First-principles data

HSE03 run on InAl3As2Sb2 (P3m1), (11-20) surface, 4.2 Å film finished: calculated band gap = 2.09 eV
HSE06 run on Al2B4AsP3Sb2 (Cm) finished: calculated band gap = 1.08 eV
HISS run on Mo2SeTe3 (Cm), sheet, number of layers: 1 finished: calculated band gap = 1.62 eV
HSEsol run on CaO2 (Immm), (001) facet, 11.4 Å thick film finished: calculated band gap = 3.84 eV
HSE06 run on InAl2C (P63/mmc), (10-10) surface, 10.8 Å film finished: calculated band gap = 0.00 eV
HSE06 run on FeMn3 (I4/mmm), (100) facet, 3.5 Å thick film finished: calculated band gap = 0.00 eV
HISS run on Pd3In (Pm-3m) finished: calculated band gap = 0.00 eV
HISS run on AlGa2NAs2 (Cm), (010) facet, 5.6 Å thick film finished: calculated band gap = 1.60 eV
TASK run on LaBS3 (P21/m), (100) facet, 5.0 Å thick film finished: calculated band gap = 2.73 eV [lab value: bulk LaBS3 (Pna21): band gap = 2.9 eV (powder, diffuse reflectance)]
HISS run on BaN3Cl (P21/m) finished: calculated band gap = 5.93 eV
HSE06 run on Rh8Ti, (110) film, film thickness ~11 Å, {100}-oriented with respect to the parent cubic axes, Pd in place of the outermost Rh finished: calculated band gap = 0.00 eV
HSE06 run on Ni3Sb2As2 (P21/c), (010) facet, 9.5 Å thick film finished: calculated band gap = 0.00 eV